{"compound": "Sn₇PbSr₈K₈HCl₃₈F", "space_group": "P1", "method": "r²SCAN+rVV10", "calculated density [g/cm³]": 3.37, "decomposition energy (negative if stable) [meV atom⁻¹]": 29}
{"compound": "GaZn₄Ir₈Si₃", "space_group": "P4/mmm", "method": "r2SCAN meta-GGA", "ΔHf [eV atom⁻¹]": -0.47}
{"compound": "GaZn₃Au₂RhNi₂", "space_group": "I4mm", "system": "(001) face, slab: large", "method": "r2SCAN meta-GGA", "DFT-r2SCAN adsorption energy of atomic hydrogen [eV]": 0.01, "DFT-r2SCAN adsorption energy of atomic oxygen [eV]": 2.38, "r2SCAN-calculated ΔΔE_ads(H − O) [eV]": -2.37}
{"compound": "double perovskite OsBa₂NaO₆", "observed": "volume 14.23 Å³/atom (diffraction)", "method": "r2SCAN meta-GGA", "cell volume per atom [Å3/atom]": 14.2}